First-principles data

Within r2SCANh, InSb<sub>2</sub>S<sub>4</sub>Cl (C2/m, monoclinic) (r2SCAN+rVV10 optimized structure) is found to have a calculated band gap of 2.2 eV. Experiment gives it a band gap of 1.8 eV (UV-vis diffuse reflectance).
Within r2SCAN+D3, Fe2Mo3O8 (P63mc) (remark: D3 may have made this false) is found to have a calculated band gap of 0.1 eV. When it is measured, the band gap is 1.0 eV (polar hexagonal A2Mo3O8 (kamiokite type), single crystal, optical transmittance).
Within HSE06, AgAsSe<sub>2</sub> (R-3m, rhombohedral) is found to have a calculated band gap of 0.4 eV. Experiment gives AgAsSe2 (rocksalt (B1), Fm-3m) a band gap of 0.9 eV.
Within AM05, Al<sub>2</sub>SiO<sub>4</sub>(OH)<sub>2</sub> (Pnma, orthorhombic) is found to have a calculated band gap of 5.4 eV.
Within mBJ, ErBiW2O9 (Pnma) (on the r2SCAN structure) (remark: 4f levels left out) is found to have a calculated band gap of 3.9 eV.
defect chalcopyrite ZnGa2S4 (I-4) (on the r2SCAN structure) was studied in DD-RSH-CAM with spin-orbit coupling, where its calculated band gap equals 4.1 eV.
Within LC-ωPBE, Tl<sub>2</sub>Te<sub>3</sub> (Cc, monoclinic) (r2SCAN+rVV10 optimized structure) is found to have a calculated band gap of 4.3 eV. Experimentally, Tl2Te3 (C2/c) has a band gap of 0.68 eV.
1T-HfTe<sub>2</sub> (P-3m1, trigonal) was studied in revTPSS, where its calculated band gap equals 0.0 eV.
antifluorite K<sub>2</sub>Te was studied in r2SCAN-L, where its calculated band gap equals 2.4 eV.
Within HSE06, wurtzite CdSe is found to have a calculated band gap of 1.5 eV. Experiment gives CdSe (P63mc) a band gap of 1.74 eV (hexagonal).
Within HSE06, mixed-valence perovskite CsAuCl<sub>3</sub> is found to have a calculated band gap of 1.9 eV.
alpha-KYbW<sub>2</sub>O<sub>8</sub> was studied in revPBE+D3, where its calculated band gap equals 0.0 eV.
Within PBE, BiCu<sub>3</sub>O<sub>2</sub>(SeO<sub>3</sub>)<sub>2</sub>Cl francisite is found to have a calculated band gap of 0.6 eV.
Within CAM-B3LYP, SrHI3O9 (P21/c) (on the r2SCAN structure) is found to have a calculated band gap of 7.6 eV.
Within r2SCAN+rVV10, corrected for spin-orbit coupling, Ba<sub>2</sub>V<sub>4</sub>Te<sub>3</sub>O<sub>18</sub> (C2/c, monoclinic) is found to have a calculated band gap of 3.1 eV.
Within r2SCANh, RbAuI<sub>3</sub> (C2/m, monoclinic) is found to have a calculated band gap of 1.4 eV. In experiments on it, the band gap is 1.11 eV (distorted double perovskite, monoclinic, powder absorption spectroscopy).
Within r2SCAN+rVV10, corrected for spin-orbit coupling, zero-dimensional perovskite Cs<sub>4</sub>PbBr<sub>6</sub> is found to have a calculated band gap of 3.5 eV. In the lab, it shows an optical gap of 3.9 eV (Pb2+ A-band transition energy).
rock-salt PbTe (Fm-3m, cubic) was studied in HSE06, where its calculated band gap equals 1.2 eV. Experiment gives it a band gap of 0.19 eV (rock salt, 4 K, earlier experiment).
Within revTPSS, cubic VO is found to have a calculated band gap of 0.8 eV.
Within HSE06, LaOBr (P4/nmm, tetragonal) (at the r2SCAN geometry) is found to have a calculated band gap of 5.3 eV. As measured, it has a band gap of 5.35 eV (powder, diffuse reflectance).
Within HSE06+D3, forsterite (Mg<sub>2</sub>SiO<sub>4</sub>) is found to have a calculated band gap of 6.9 eV. When Mg2SiO4 (Pnma) is measured, the band gap is 7.8 eV (forsterite).
Within BLYP, delafossite CuGaO2 (R-3m) is found to have a calculated band gap of 0.7 eV. Measurements on CuGaO2 (R-3m) find a band gap of 2.55 eV (powder, optical absorption).
Within rVV10, CsErZnSe<sub>3</sub> (Cmcm, orthorhombic) (remark: 4f levels left out) is found to have a calculated band gap of 1.9 eV. Experimentally, it has an optical gap of 2.56 eV (for the face normal to the 10.9 Å axis, at an unstated temperature, by optical absorption, on a single crystal).
Within HSE06 with spin-orbit coupling, Ba<sub>2</sub>BiInS<sub>5</sub> (Cmc2<sub>1</sub>, orthorhombic) (r2SCAN+rVV10 optimized structure) is found to have a calculated band gap of 2.0 eV. Experimentally, it has a band gap of 1.55 eV (UV-vis-NIR optical absorption).